HSE06 hybrid DFT predicts that the (1 0 0) surface plane of InSrP (Pnma) (3.7 Å film) (remark: doubtful: this k-mesh is coarse for a metal) has an ionisation energy of 3.8 eV.
HSE06 hybrid DFT gives Sn2ZrF8 (C2/m) (remark: doubtful: it includes the strain energy of another functional's geometry) a formation energy of -3.0 eV/atom.
HSE06 hybrid DFT predicts that cadmium on the sodium site in NaH$_3$PNO$_3$ (P6$_3$) (1 in 6) has a calculated width of the largest electronic gap close to E$_F$ of 4.109 eV, a calculated E$_{gap}$ (HOMO-LUMO) of 1.257 eV, a total magnetic moment per cell of 1 μB and a maximum local spin moment of 0.405 μB.
MACE-MPA-0 (machine-learned potential) predicts that copper on the platinum site (site 2 of 4) in Pt$_9$NbZr$_2$ (P4/mmm) (1 in 18) has a substitutional energy of 1.1 eV.
r2SCAN meta-GGA gives titanium on the molybdenum site in Al$_5$Mo (P6$_3$22) (1 in 6) a cell parameter a of 4.879 Å, a lattice parameter c of 8.875 Å, a mean distance between the dopant and its 12 nearest neighbours of 2.794 Å and a volumetric strain based on volume per atom of 0.768 %.
GGA-PBEsol predicts that a neutral barium monovacancy in Sn$_2$Al$_2$Ba (I4/mmm) (25-atom cell, from the pure elements) has an E$_f$ of 2.8 eV.
r2SCAN meta-GGA predicts that the (1 1 0) surface plane of Ga$_2$ZnSr (Cmcm) (8.5 Å film) has a mean distance to the closest neighbouring atom of 2.719 Å, a film thickness t from the outermost nuclear positions of 7.740 Å and a shortest interatomic distance of 2.539 Å.
r2SCAN-L gives lead on the tin site in SnIn$_6$ (R-3) (1 in 5) (remark: doubtful: it includes the strain energy of another functional's geometry) a substitutional energy of 0.0 eV.
HSE06 hybrid DFT predicts that zinc on the indium site (site 2 of 2) in BiIn$_3$Te$_4$ (Pmmn) (1 in 12) (remark: doubtful: it includes the strain energy of another functional's geometry) has a substitutional energy of 0.2 eV.
r2SCAN+rVV10 predicts that CrI3 (P-31m) has a maximum local spin moment of 3.161 μB. In the lab, CrI3 (R-3) shows an ordered moment of 3 μB (for Cr, 4 K, neutron powder diffraction).
OFR2 gives Cu$_4$Ti (I4/m) (remark: doubtful: it includes the strain energy of another functional's geometry) a formation energy of -0.1 eV/atom. In the lab, Cu4Ti (Pnma) shows a formation enthalpy of -27.65 kJ/mol (calorimetry).
r2SCAN meta-GGA gives Y3Sc4N7 (Imm2) a cell parameter a of 3.298 Å, a b of 4.698 Å and a lattice parameter c of 23.17 Å.
HSE06 hybrid DFT gives a (11-20) film of InAuSc (about 9 Å thick, with Mg for the outermost In) (remark: doubtful) a D(E) averaged from about 0.2 eV below to about 0.2 eV above E$_F$ of 0.759 states/eV per atom.
HSE06 hybrid DFT gives the (1 1 0) surface plane of ZnNbSc$_2$ (P4/mmm) (6.5 Å film) (remark: doubtful: it includes the strain energy of another functional's geometry) a surface energy γ of 1.3 J/m^2.
HISS gives the (11-20) surface of KAsF6 (R-3m) (3.7 Å film) a calculated E$_g$ of 9.8 eV.
r2SCAN meta-GGA predicts that Ga$_3$In$_3$P$_2$SbAs$_3$ (P1) has a calculated E$_g$ of 0.4 eV.
TASK gives the (11-20) surface of Ni2CuIn2 (P3m1) (8.4 Å film) a D(E) averaged from about 0.2 eV below to about 0.2 eV above E$_F$ of 0.560 states/eV per atom.
HSE06 hybrid DFT predicts that Y substituting for Cr in C40 CrSi2 (P6222) (5.56% Y) has a calculated width of the largest electronic gap close to E$_F$ of 0.277 eV and a calculated E$_{gap}$ (HOMO-LUMO) of 0.000 eV. Experiment gives undoped CrSi2 (C40, P6222) a band gap of 0.35 eV (single crystal).
GGA-PBEsol gives niobium on the hafnium site (site 1 of 2) in Hf$_4$C$_2$SbAs (P-6m2) (1 in 16) a substitutional energy of 0.5 eV.
GGA-PBEsol predicts that CoRu$_7$ (P-6m2) has a min. optical phonon freq. at Γ (imag. as negative) of 66.96 cm-1.
SevenNet-l3i5 (machine-learned potential) predicts that a neutral O vacancy (site 2 of 4) in Ag3AsO4 (P-1) (32-atom cell, from the pure elements) has an E$_f$ of 1.5 eV.
GGA-PBEsol predicts that KNbO3 (R-3) has a formation energy of -2.6 eV/atom. As measured, KNbO3 (orthorhombic perovskite, Amm2) has a formation enthalpy of -1336 kJ/mol, or -2.769 eV/atom (powder, 298 K, oxide melt solution calorimetry with thermochemical cycle).
r2SCAN meta-GGA gives the (0 1 0) surface plane of Ni$_3$PtCr (C2/m) (7.2 Å film) a D(E) averaged from about 0.2 eV below to about 0.2 eV above E$_F$ of 1.479 states/eV per atom.
PBEsol+DMFT predicts that LiLa2RuO6 (P21/c) (remark: not the ground state) has a largest screened d-shell local moment in the paramagnetic phase of 2.325 μB and a maximum instantaneous local moment of a d shell of 2.646 μB.